PBEsol predicts that an ultrathin sheet of ordered In0.5Ga0.5S0.5Se0.5 (remark: doubtful) has an IP of 6.40 eV.
r2SCAN predicts that thiospinel MgCr2S4 has a net spin moment of 0.86 μB/atom.
PBE0@PBE predicts that ordered Ga0.5Al0.5N (R-3m) (ε_biax = +1% in the (0001) plane) has a calculated VBM–CBM gap of 4.16 eV.
LAK gives Si2 Ti1 V1 (R-3m) an E_f of -0.13 eV atom⁻¹.
PBEsol predicts that La1 O3 Y1 (P3m1) (P = 5 GPa) has a lowest optical-branch frequency at the BZ center (negative for an imaginary mode) of 127.2 cm⁻¹ and an average electronic part of the relative permittivity of 4.764.
PBE gives Pb1 Se2 Sn1 (R-3m) (P = 8 GPa) a V/N of 25.8 Å3/atom.
r2SCAN+rVV10 predicts that B1 N4 Sb2 Y1 (Cm) (P = 6 GPa) has a calculated VBM–CBM gap of 0.67 eV.
LAK predicts that Ge1 Ru1 Sc1 (P-62m) ((0001)-plane biaxial strain: -3.6%, cell clamped out of plane) has a density of states N(E) averaged over approximately EF ± 0.2 eV of 0.246 states/eV per atom, an E_strained − E_unstrained of 57.78 meV per atom and an avg. in-plane stress (+ = tension) of -16.12 GPa.
PBEsol predicts that ordered GaAs0.5Sb0.5 (P-4m2) (P = 2 GPa) has a relative change in volume ΔV/V0 of -3.102 %.
PBE+D3(BJ) gives Al1 Ta1 Te4 (P-6m2) a V/N of 25.8 Å3/atom.
HSE06@PBE gives O2 Si1 (Ima2) (P = 4 GPa) a calculated smallest valence-to-conduction band gap at the same k-point of 7.874 eV. Experimentally, O2 Si1 (P42/mnm) at ambient pressure has an optical gap of 8.75 eV (single crystal, 290 K, optical absorption threshold).
r2SCAN predicts that Th2Ge (I4/mcm) (remark: without LO-TO splitting) has an ω_max(Γ) of 169 cm⁻¹.
vdW-DF-cx gives O2 Sn1 (I4/m) ([001] axis strained uniaxially by -1.6%) a CBM effective mass of 0.29 m_e. Measurements on unstrained O2 Sn1 (P42/mnm) find an electron mass of 0.3 m_e (density-of-states).
PBE+U gives Eu2 Hg3 Nd3 (P6_3/mcm) a cell parameter a of 9.225 Å and a lattice parameter c of 6.983 Å.
LDA gives Li2AgPb (F-43m) an elastic constant C44 of 42.76 GPa and a Poisson's ratio (Hill) of 0.326.
PBEsol predicts that Te (Pm-3m) has a V/N of 31.0 Å3/atom. Experimentally, Te (P3121) has a volume of 34.00 Å³/atom (diffraction).
PET-OMat-S (machine-learned potential) predicts that Ge1 Mn4 S8 (F-43m) has a V/N of 16.4 Å3/atom.
PBE gives Eu1 Ga2 S2 Se2 (Pm) (ε_biax = -1.5% in the (001) plane) a maximum local spin moment of 6.625 μB, an E_strained − E_unstrained of 2.427 meV per atom and an avg. in-plane stress (+ = tension) of -0.950 GPa.
PBEsol gives baddeleyite-type HfO2 a V/N of 11.3 Å3/atom. Measurements on it find a volume of 11.53 Å³/atom (diffraction).
GFN1-xTB (tight binding) gives W4SeS7 (R3m) (+0.5% biaxial strain in the (0001) plane) a V/N of 17.2 Å3/atom.
MEAM (force field) predicts that Fe3Co4 (R-3m) (+2.4% uniaxial strain along [11-20]) has an E_strained − E_unstrained of 3.967 meV per atom and an axial stress under uniaxial loading (tensile positive) of 3.281 GPa.
HSE06 predicts that O3 Sc1 Y1 (P3m1) has a calculated VBM–CBM gap of 5.23 eV. In the lab, O3 Sc1 Y1 (amorphous) shows a band gap of 6.0 eV (film).
PBE predicts that ordered ScIn0.5Ga0.5Se3 (P-6m2) has a V/N of 26.3 Å3/atom.
r2SCAN predicts that Hf3 N2 O3 (Cmcm) ([001] axis strained uniaxially by +2.25%) (remark: doubtful) has an E_strained − E_unstrained of 5.739 meV per atom.
r2SCAN predicts that Ba3Nb2SnO9 (P4/mmm) has a calculated VBM–CBM gap of 0.00 eV.
PBE+D3(BJ) predicts that ordered W0.25Mo0.75S2 (P-6m2) (ε_biax = -1% in the (0001) plane) (remark: without LO-TO splitting) has an ω_max(Γ) of 473 cm⁻¹.
PBEsol gives 27R-SiC a V/N of 10.3 Å3/atom. Measurements on it find a volume of 10.34 Å³/atom (27-layer polytype, diffraction).
LDA predicts that HfVGeO6 (P3m1) (at 10 GPa) has a density of states N(E) averaged over approximately EF ± 0.2 eV of 0.497 states/eV per atom, a DOS spin polarization near EF of 100 % and a maximum local spin moment of 0.929 μB.
MACE-MPA-0 (machine-learned potential) gives cubic BaTiO3 (Pm-3m) ([001] axis strained uniaxially by -1%) a V/N of 13.0 Å3/atom. When unstrained BaTiO3 (Pm-3m) is measured, the volume is 13.61 Å³/atom (diffraction).
r2SCAN gives Ni3 O6 S1 (R3) (with the lattice vectors of Ni3SeO6) a net spin moment of 0.60 μB/atom.
AM05 predicts that CaAl2 (I4/mmm) has a density of states N(E) averaged over approximately EF ± 0.2 eV of 0.460 states/eV per atom.
LDA predicts that C49 ZrSi2 has a V/N of 16.1 Å3/atom. Experimentally, it has a volume of 16.71 Å³/atom (diffraction).